DFT results

Crystal; Space group; System; Theory; Remark; Bulk modulus [GPa]; lab value
GaNO4; I-4; -; DFT (PBEsol); -; 55; -
Sr2HfMnO6; P4/mmm; -; CHGNet 0.3.0 (machine-learned potential); not the ground state; 133; -
TaPtSi2; Pmn2_1; -; PET-OMAD-S (machine-learned potential); -; 197; -
L12 Pd3Pt; -; -; MACE-MPA-0 (machine-learned potential); -; 175; -
BaBrI; F-43m; under 4 GPa pressure; optB88-vdW; -; 41; -
MgSn5O6; Cm; -; MACE-MPA-0 (machine-learned potential); -; 41; -
Ge2Al2Te5; P-3m1; -; DFT-LDA; -; 40; -
Ge5C3; P-43m; -; GFN1-xTB (tight binding); -; 121; -
CGe4Si7; Cm; -; SevenNet-0 (machine-learned potential); -; 76; -
ε-indium monoselenide; -; -; PBE+D3(BJ); -; 27; InSe (R3m): bulk modulus 34.6 GPa (the Reuss average, a lower bound, from the elastic constants)
GaInAsSb; R3m; -; PBE+D3(BJ); -; 48; -
niobium phosphide; I4_1md; -; r2SCAN meta-GGA; -; 195; bulk modulus 207 GPa (synchrotron XRD in a diamond anvil cell)
Sc3In2N5; Immm; -; MACE-MPA-0 (machine-learned potential); -; 166; -
MnFeSb; P-62m; -; PET-OMat-S (machine-learned potential); -; 99; -
Ni4AuCuSn2; Amm2; -; SevenNet-l3i5 (machine-learned potential); -; 139; -
Na2MgPbO4; I-4m2; under 3 GPa pressure; DFT (PBEsol); -; 106; -
cadmium metastannate; R32; -; MACE-MPA-0 (machine-learned potential); -; 138; CdSnO3 (phase not stated): bulk modulus 185 GPa
TaSi5C6; P3m1; -; GFN1-xTB (tight binding); -; 188; -
Na3CaBiSe4; P-43m; -; SevenNet-l3i5 (machine-learned potential); -; 27; -
NiPtCu6; Fm-3m; -; DFT (PBE); -; 162; -
TiTaS4; P-3m1; -; rev-vdW-DF2; -; 47; -
iron; Fm-3m; -; WC; -; 185; Fe (α, Im-3m): bulk modulus 170 GPa
rock-salt tin monoselenide; Fm-3m; -; PW91; -; 50; SnSe (GeS-type orthorhombic (Phase I), Pnma): bulk modulus 39.8 GPa (powder, 300 K, EOS fit to synchrotron XRD P-V data)
Pt2PdNiSi4; Pm; -; PET-OMat-S (machine-learned potential); -; 162; -